DFT results

chromium diantimonide [No. 58], (001) slab, 4.7 Å thick layer by PBEsol (remark: not the ground state) => magnetic moment 1.13 μB per atom
MoSnS4 [P-6m2], Ta substituting for Sn, 1 in 4 by r²SCAN+rVV10 (remark: doubtful: it includes the strain energy of another functional's geometry) => substitution energy E_sub -2.53 eV
zinc(II) oxide [No. 216], (110) slab, 8.1 Å thick layer by rigid-ion Morse (force field) => surface energy 1.29 J/m²
MgZnSe2, film, in (11-20) orientation,, roughly 8 angstroms thick by PBEsol => a 6.712 Å, lattice parameter b 7.077 Å, mean nearest-neighbour distance 2.434 Å, height difference Δz between the highest and lowest atoms 6.694 Å
beta-MgCl2 [P-3m1], sheet, 1 layer by PBE+D3(BJ) => cleaving energy 0.20 J/m²
CaCdGeP2 [No. 186], Ag_Cd, 1/6 substitution by MACE-MPA-0 (machine-learned potential) => substitution energy E_sub 0.52 eV
Cd5Hg2ZnSe8 [No. 1], neutral V_Se (site 2 of 8), calculated in a cell of 32 atoms by r2SCAN => avg. 1NN radial relaxation around the defect (+ outward, − inward) -0.229 Å, largest displacement of a host atom 1.272 Å
PdCrSb2 [No. 164] by SevenNet-0 (machine-learned potential) => softest optical mode frequency at q = 0 (negative if unstable) 101.5 cm^-1
Ga2AlSb3 [No. 119], neutral V_Al, -1% biaxial strain in the (001) plane, 30-atom supercell by LDA => theoretical largest Eg near the Fermi energy 0.244 eV, theoretical E_LUMO − E_HOMO 0.000 eV
LiCuO [No. 67] by PBE => a 5.682 Å, lattice parameter b 6.097 Å, c-axis length 4.413 Å
Ta4N5 [No. 87], (001) slab, 4.3 Å thick layer by PBE (remark: doubtful: it includes the strain energy of another functional's geometry) => surface energy 1.36 J/m²
zinc metastannate [No. 12], (100) slab, 6.3 Å thick layer by PBE => surface energy 0.55 J/m²
RbAuI3 [No. 12] by r2SCAN => mean atomic volume 42.2 Å3/atom; vs observed: volume 40.85 Å³/atom (295 K, diffraction)
Ba3SrNb2O9 [No. 164], Ti_Nb, 1/4 substitution by PBE (remark: doubtful) => substitution energy E_sub 1.57 eV
SnGe [No. 164], P_Ge, 1/18 substitution by rVV10 => density of states N(E) averaged over approximately EF ± 0.4 eV 0.271 states/eV per atom
AlGa5Se3S3, neutral V_Ga (next to 1 Al, 2 S and 1 Se) in a sheet, 36-atom supercell, elemental reference states by r2SCAN (remark: doubtful: it includes the strain energy of another functional's geometry) => defect formation enthalpy ΔHf 2.63 eV
ZnSiPAs [No. 9], (010) slab, 3.9 Å thick layer by HSE06@PBE => theoretical direct band gap 2.034 eV
magnesium telluride, film, in (11-20) orientation,, thickness ~9 Å, Se replacing the outermost Te atoms by HSE06 => theoretical electronic band gap 3.52 eV
Al3NPAs [No. 156], (11-20) slab, 3.7 Å thick layer by PBE (remark: doubtful: it includes the strain energy of another functional's geometry) => surface energy 0.32 J/m²
zinc silicon nitride [No. 160], (11-20) slab, 7.7 Å thick layer by HSE06@PBE => theoretical electronic band gap 2.50 eV
Li3Cl2I [No. 139], (100) slab, 7.8 Å thick layer by LDA => electron affinity χ 2.15 eV
theta-aluminium oxide, neutral V_O (site 2 of 3), calculated in a cell of 30 atoms by PBEsol => avg. 1NN radial relaxation around the defect (+ outward, − inward) -0.081 Å, largest displacement of a host atom 0.149 Å
Na2S3 [Cmc21] by r2SCAN => heat of formation -0.82 eV/atom; vs observed: Na2S3 (phase not stated): formation enthalpy -103.4 kcal/mol (298 K)
tetragonal stannous oxide, two-dimensional structure, layer count 5 by PBE+D3(BJ) => E_vac − E_VBM 4.16 eV; vs observed: SnO (P4/nmm): ionisation energy 4.65 eV (film, p-type, measured in air, photoelectron spectroscopy in air)